Calculated properties

Experiment gives unstrained AlN (P63mc) a density of 3.23 g/cm³ (298 K).
Task: estimate the r2SCAN result for AlN [P42/mnm] (+1.5% uniaxial strain along [110]).
Answer: cell parameter a 5.317 Å, unit cell dimension c 3.087 Å, D_calc 3.121 g/cm3, ⟨d_NN⟩ 1.866 Å, shortest N–X distance (X in the first shell) 1.861 Å and first-shell N bond distance (max.) 1.918 Å

Q: What does r2SCAN give for LaIrSb2 [P4/nmm]?
A: The cell parameter a is 4.346 Å, the unit cell dimension c is 10.61 Å, the D_calc is 9.521 g/cm3 and the ⟨d_NN⟩ is 2.919 Å.

In experiments on YSe2 (P4/nmm), a = 4.014, c = 8.267 Å (single crystal, single-crystal X-ray diffraction).
Q: What does r2SCAN give for YSe2 [P4/nmm]?
A: The cell parameter a is 4.070 Å, the unit cell dimension c is 8.304 Å, the D_calc is 5.960 g/cm3, the ⟨d_NN⟩ is 2.936 Å and the avg. distance from Se to its 5 NNs is 2.947 Å.

In the lab, InNTi2 (P63/mmc) shows a = 3.077, c = 14.021 Å (powder, X-ray diffraction) and a density of 6.54 g/cm³ (theoretical density from lattice parameters).
Q: What does r2SCAN give for InNTi2 MAX phase?
A: The cell parameter a is 3.070 Å, the unit cell dimension c is 14.02 Å, the D_calc is 6.516 g/cm3 and the ⟨d_NN⟩ is 2.315 Å.

Q: What does r2SCAN give for GeSi3Sn2 [P3m1]?
A: The cell parameter a is 4.148 Å, the unit cell dimension c is 10.17 Å, the D_calc is 4.323 g/cm3 and the ⟨d_NN⟩ is 2.481 Å.

As measured, Ba2YAg5S6 (C2/m) has a = 14.02, b = 4.18, c = 11.28 Å (295 K, Weissenberg X-ray photography, on the paper's own axes).
Task: estimate the PBEsol result for Ba2YAg5S6 [C2/m] (+0.5% biaxial strain in the (010) plane).
Answer: cell parameter a 13.77 Å, lattice constant b 4.117 Å, unit cell dimension c 11.02 Å, D_calc 5.840 g/cm3, ⟨d_NN⟩ 2.598 Å and shortest S–X distance (X in the first shell) 2.377 Å

Q: What does r2SCAN give for Mg3O7Zn4 [R3m]?
A: The cell parameter a is 3.225 Å, the unit cell dimension c is 55.09 Å, the D_calc is 4.481 g/cm3 and the ⟨d_NN⟩ is 1.969 Å.

Q: What does r2SCAN give for Pt2ScSn [P63/mmc]?
A: The cell parameter a is 4.446 Å, the unit cell dimension c is 8.713 Å, the D_calc is 12.33 g/cm3 and the ⟨d_NN⟩ is 2.744 Å.

Q: What does r²SCAN+D3(BJ) give for ordered GaSe0.5S0.5 [P3m1] (+1.5% uniaxial strain along [1-100])?
A: The cell parameter a is 3.706 Å, the unit cell dimension c is 15.73 Å, the D_calc is 4.488 g/cm3, the ⟨d_NN⟩ is 2.394 Å, the shortest Ga–X distance (X in the first shell) is 2.355 Å and the first-shell Ga bond distance (max.) is 2.443 Å.

Q: What does r2SCAN give for AlGaN5Sc3 [R3m] (-3% uniaxial strain along [0001])?
A: The cell parameter a is 3.338 Å, the unit cell dimension c is 39.86 Å, the D_calc is 3.906 g/cm3, the ⟨d_NN⟩ is 1.988 Å, the shortest N–X distance (X in the first shell) is 1.860 Å and the first-shell N bond distance (max.) is 2.085 Å.

In the lab, Na3Sb (Na3As type, P63/mmc) at ambient pressure shows a = 5.366 Å. In the lab, Na3Sb (hexagonal, P63/mmc) at ambient pressure shows a density of 2.67 g/cm³ (calculated from crystal structure).
Task: estimate the HSE06 result for hexagonal Na3Sb [P63/mmc] (at 8 GPa).
Answer: cell parameter a 4.949 Å, unit cell dimension c 8.692 Å, D_calc 3.437 g/cm3, ⟨d_NN⟩ 2.857 Å, shortest Sb–X distance (X in the first shell) 2.857 Å and first-shell Sb bond distance (max.) 3.194 Å

Q: What does r2SCAN give for O4SbSc [P21/c]?
A: The cell parameter a is 5.707 Å, the lattice constant b is 4.730 Å, the unit cell dimension c is 5.655 Å, the D_calc is 5.400 g/cm3, the ⟨d_NN⟩ is 1.990 Å and the conventional unit cell angle β is 111.6 °.

Q: What does r2SCAN give for BiSbTi2Zr2 [I4mm]?
A: The cell parameter a is 4.011 Å, the unit cell dimension c is 15.79 Å, the D_calc is 7.959 g/cm3 and the ⟨d_NN⟩ is 2.884 Å.

Task: estimate the HSE06 result for Cs2SrSn2Se4 [C2/m].
Answer: cell parameter a 18.52 Å, lattice constant b 4.291 Å, unit cell dimension c 9.157 Å, D_calc 4.662 g/cm3, ⟨d_NN⟩ 2.926 Å and conventional unit cell angle β 117.4 °

Task: estimate the PBEsol result for AlIn3NP3 [Cm].
Answer: cell parameter a 13.12 Å, lattice constant b 3.842 Å, unit cell dimension c 6.783 Å, D_calc 4.738 g/cm3, ⟨d_NN⟩ 2.299 Å and conventional unit cell angle β 101.2 °

Q: What does r2SCAN give for Al3NiRu2 [P-3m1] (at 7.5 GPa)?
A: The cell parameter a is 4.118 Å, the unit cell dimension c is 5.025 Å, the D_calc is 7.690 g/cm3, the ⟨d_NN⟩ is 2.491 Å, the shortest Ru–X distance (X in the first shell) is 2.481 Å and the first-shell Ru bond distance (max.) is 2.544 Å.

Task: estimate the r2SCAN result for AsCdPSn [I212121].
Answer: cell parameter a 6.000 Å, lattice constant b 6.062 Å, unit cell dimension c 11.83 Å, D_calc 5.204 g/cm3, ⟨d_NN⟩ 2.568 Å and shortest P–X distance (X in the first shell) 2.541 Å

Experimentally, unstrained AlP (F-43m) has a = 5.45 Å (300 K). Experimentally, unstrained AlP (cubic, F-43m) has a density of 2.4 g/cm³ (300 K).
Q: What does r2SCAN give for zinc-blende AlP [F-43m] (+1.5% biaxial strain in the (111) plane)?
A: The cell parameter a is 5.520 Å, the D_calc is 2.289 g/cm3, the ⟨d_NN⟩ is 2.374 Å, the shortest Al–X distance (X in the first shell) is 2.374 Å, the first-shell Al bond distance (max.) is 2.396 Å and the out-of-plane strain ε_⊥ for the (111) orientation is -0.745 %.

Q: What does r²SCAN+D3(BJ) give for BrCl2Ga [C2/m] (at 3 GPa)?
A: The cell parameter a is 11.27 Å, the lattice constant b is 6.511 Å, the unit cell dimension c is 6.769 Å, the D_calc is 3.583 g/cm3, the ⟨d_NN⟩ is 2.186 Å and the shortest Br–X distance (X in the first shell) is 2.256 Å.

Task: estimate the rVV10 result for SnFBr [C2/m].
Answer: cell parameter a 5.902 Å, lattice constant b 5.899 Å, unit cell dimension c 7.810 Å, D_calc 5.317 g/cm3 and conventional unit cell angle β 91.16 °

Q: What does r2SCAN give for ordered Sc0.5Ga0.5N [R-3m] (+2% uniaxial strain along [0001])?
A: The cell parameter a is 3.108 Å, the unit cell dimension c is 15.17 Å, the D_calc is 5.601 g/cm3, the ⟨d_NN⟩ is 2.179 Å, the shortest Ga–X distance (X in the first shell) is 2.163 Å and the first-shell Ga bond distance (max.) is 2.163 Å.

Q: What does HSE06 give for Cd3MgS2Se2 [R3m] (-2% biaxial strain in the (0001) plane)?
A: The cell parameter a is 3.821 Å, the unit cell dimension c is 38.85 Å, the D_calc is 5.918 g/cm3, the ⟨d_NN⟩ is 2.713 Å, the shortest S–X distance (X in the first shell) is 2.631 Å and the first-shell S bond distance (max.) is 2.735 Å.

Q: What does r2SCAN give for MgPb4S5 [R-3m]?
A: The cell parameter a is 4.102 Å, the unit cell dimension c is 51.10 Å, the D_calc is 6.780 g/cm3 and the ⟨d_NN⟩ is 2.891 Å.

Task: estimate the rVV10 result for ClNO [P21/c] (at 6 GPa).
Answer: cell parameter a 5.673 Å, lattice constant b 5.310 Å, unit cell dimension c 7.294 Å, D_calc 2.437 g/cm3, ⟨d_NN⟩ 1.524 Å and shortest N–X distance (X in the first shell) 1.125 Å